InBN2 (Pmn21) / DFT (LDA) / average volume per atom: 9.7 Å³ per atom
Al3P2As (P3m1) / GFN1-xTB (tight binding) / elastic constant C44: 29.73 GPa
MgCd3S2Se2 (Amm2), biaxially strained by -2.4% in the (010) plane / SevenNet-0 (machine-learned potential) / average volume per atom: 26.6 Å³ per atom
VOTe (Pmn21), using the VOSe cell parameters / RPBE / net spin moment: 0.58 μ_B/atom
TiPt2Se6 (P-3m1) / revTPSS / density of states within about 0.2 eV of the Fermi energy: 0.266 states/eV per atom
Mg2Sn2STe3 (Pmmm) / PET-MAD-S 1.6 (machine-learned potential) / formation energy: -0.66 eV atom⁻¹
orthorhombic tridymite (SiO2) (C2221), biaxially strained by +2% in the (001) plane / non-SCC DFTB (tight binding) / ΔE vs. the undeformed cell: 2.657 meV/atom / average in-plane stress (tensile positive): 1.530 GPa
Nd2CuO4 (I4/mmm), uniaxially strained by -1.5% along [001] / DFT (LDA) / density of states within about 0.2 eV of the Fermi energy: 2.662 states/eV per atom / degree of spin polarisation around EF: 97.26 % / maximum local spin moment: 2.696 μ_B / ΔE vs. the undeformed cell: 2.127 meV/atom / uniaxial stress σ (positive in tension): -3.434 GPa [experiment: unstrained Nd2CuO4 (I4/mmm): ordered moment 1.3 μB (for Nd, 0.4 K, neutron diffraction)]
ThCr2Si2-type BaRu2As2 / DFT-PBE / bulk resistivity × MFP, c direction: 35.24 10⁻¹⁶ Ω m²
A15 Mo3Ir, biaxially strained by +2.4% in the (001) plane / DFT-PBE / density of states within about 0.2 eV of the Fermi energy: 1.232 states/eV per atom
Y3TaO7 (Cmcm) / DFT-PBE / theoretical Eg^dir: 3.815 eV
diamond-cubic Si (Fd-3m), P = 8 GPa / DFT-PBEsol / Hill shear modulus: 62.03 GPa / Young's modulus E in the Hill approximation: 159.8 GPa / elastic constant C11: 187.4 GPa / elastic constant C12: 95.21 GPa / elastic constant C44: 75.68 GPa [experiment: Si (Fd-3m) at ambient pressure: Young's modulus 160 GPa (298 K); Si (cubic, Fd-3m) at ambient pressure: C11 165.8 GPa (298 K), C12 64 GPa (single crystal, 298 K, adiabatic), C44 79.62 GPa (single crystal, 298 K); Si (diamond cubic, Fd-3m) at ambient pressure: shear modulus 63.7 GPa (300 K, square root of c44(c11-c12)/2 from single-crystal constants)]